| compound | space group | system | lab value | theory | remark | result |
|---|---|---|---|---|---|---|
| orthorhombic Ta2O5 | Pmmn | - | Ta2O5 (phase not stated): band gap 3.85 eV (crystalline) | HSE06@PBE | - | computed Eg 4.09 eV |
| trigonal K2NaCl3 | P-3m1 | Pb substituting for Na (Pb_Na), 1 in 4 | - | revPBE | doubtful: it includes the strain energy of another functional's geometry | substitution energy E_sub 3.27 eV |
| orthorhombic TiTaAl6 | Cmmm | neutral Al vacancy (V_Al) (site 3 of 3), 32-atom cell, from the pure elements | - | rSCAN | doubtful: it includes the strain energy of another functional's geometry | formation enthalpy 2.30 eV |
| SnSiO4 | Cmmm | (010) surface, 6.5 Å film | - | HSE06@PBE | - | computed Eg 3.18 eV |
| PtS2 | P-3m1 | sheet, 1 layer | - | PBE+D3(BJ) | doubtful | orientationally averaged effective hole mass (harmonic average) 0.755 m₀ |
| cubic CoNi3Si8 | Pm-3m | - | - | PET-OMat-S (machine-learned potential) | - | formation energy per atom -0.40 eV atom⁻¹ |
| orthorhombic Sn2GeSiO8 | Cmm2 | - | - | PBE | - | lattice parameter a 6.486 Å; length of lattice vector b 6.502 Å; unit cell dimension c 6.068 Å |
| cubic Co2NiGe | Fm-3m | - | - | PET-OMat-S (machine-learned potential) | - | formation energy per atom -0.09 eV atom⁻¹ |
| TlBiS2 | R-3m | - | - | PBEsol | - | computed E_LUMO − E_HOMO 0.165 eV |
| hexagonal WMoS2Se2 | P-6m2 | - | WMoS2Se2 (alloy, P63/mmc): optical gap 1.74 eV (nanostructure, UV-Vis absorbance) | r2SCAN+rVV10 | - | computed maximum bandgap in the neighbourhood of the Fermi energy 0.924 eV; computed E_LUMO − E_HOMO 0.924 eV |
| beta-Ga2O3 | C2/m | - | volume 10.44 Å³/atom (273 K, diffraction) | MACE-MPA-0+D3(BJ) (machine-learned potential) | - | volume 10.7 Å³/atom |
| thortveitite-type Y2Si2O7 | - | (1 1 0) surface, 16.3 Å film | - | PBE | - | nearest-neighbor distance averaged over all atoms 1.751 Å; height difference between the highest and lowest nuclei in the film 15.13 Å; minimum distance between any two atoms 1.628 Å |
| HfSTe | P3m1 | sheet, 4 layers | - | PBE | doubtful | E_vac − EF 4.53 eV |
| trigonal Ga2AlPSb2 | P3m1 | Se substituting for Sb (Se_Sb) (next to 1 Al and 3 Ga), 1 in 8 | - | PBEsol+D3 | - | DOS within ~0.4 eV of EF 0.176 states/eV per atom |
| rhombohedral ordered InP0.4As0.6 | R3m | (11-20) surface, 4.3 Å film | - | rev-vdW-DF2 | doubtful: it includes the strain energy of another functional's geometry | specific surface energy 0.53 J/m2 |
| monoclinic LiMg2Sn | Cm | - | - | PET-OMat-S (machine-learned potential) | - | bulk modulus B0 32 GPa |
| wurtzite-derived ZnSiN2 | - | (1 0 0) surface, 5.2 Å film | - | AM05 | - | computed Eg 2.46 eV |
| SnGe3 | R3m | (11-20) surface, 6.3 Å film, hydrogen-capped | - | PBEsol | - | computed minimum direct energy gap 1.375 eV |
| TiNiSi4 | R-3m | (11-20) surface, 9.1 Å film | - | r²SCAN | - | E_vac − EF 4.71 eV |
| zinc-blende CdS | F-43m | (110) surface, 6.3 Å film | - | PET-OMat-S+D3(BJ) (machine-learned potential) | - | specific surface energy 0.58 J/m2 |
| monoclinic MgVF5 | C2/c | - | - | LDA | - | highest spin moment of any atom 1.713 μ_B |
| B20 CoGe | P213 | (001) surface, 6.8 Å film | - | PBE | - | E_vac − EF 4.34 eV |
| cubic YCu2Er | Fm-3m | Zn substituting for Cu (Zn_Cu), 1 in 16 | - | PBEsol | doubtful: the cells may be in different spin or electronic states, so their differences needn't come from the stated change | DOS within ~0.4 eV of EF 1.607 states/eV per atom; total magnetization of the cell 0.061 μ_B |
| rhombohedral Li4Rh2HgSi | R3m | Ga substituting for Si (Ga_Si), 1 in 4 | - | LDA | - | DOS within ~0.4 eV of EF 0.367 states/eV per atom |
| PbSi4Ge5 | I-4m2 | (100) surface, 6.1 Å film | - | PBE | doubtful: the cells may differ in a second way, such as a distortion that only some of them made, so their differences needn't come from the stated change | E_vac − EF 4.34 eV |
| rock-salt SrS | Fm-3m | (110) surface, 12.8 Å film | bulk SrS (Fm-3m): band gap 4.1 eV | HSE06 | - | computed Eg 3.02 eV |
| MoNbS4 | P-6m2 | neutral S vacancy (next to 3 Nb), 24-atom cell | - | GFN1-xTB (tight binding) | - | DOS within ~0.4 eV of EF 0.437 states/eV per atom |
| trigonal ordered MoS0.25Se1.75 | P3m1 | Cl substituting for Se (Cl_Se) (site 7 of 7), 1 in 21 | - | PBE+D3(BJ) | - | substitution energy E_sub 0.65 eV |
| vacancy-ordered double perovskite Cs2SnCl6 | Fm-3m | In substituting for Sn, 1 in 4 | - | PBE | - | substitution energy E_sub 1.58 eV |
| orthorhombic Fe5PtNi4 | Pmmm | Co substituting for Ni (Co_Ni) (next to 8 Fe, 3 Ni and 1 Pt), 25% Co | - | PBEsol | - | DOS within ~0.4 eV of EF 0.879 states/eV per atom; DOS spin polarization near EF -50.27 %; total magnetization of the cell 17.36 μ_B; highest spin moment of any atom 2.803 μ_B |
| rhombohedral ordered Hf0.5Zr0.5 | R-3m | - | - | PET-OMAD-S (machine-learned potential) | - | formation energy per atom 0.05 eV atom⁻¹ |
| hexagonal WSiC2 | P63mc | Ga substituting for Si (Ga_Si), 25% Ga | - | PBE | doubtful | unit cell dimension c 11.26 Å; average distance from the impurity site to the 4 nearest atoms 2.023 Å; atomic volume change ΔΩ/Ω0 2.800 % |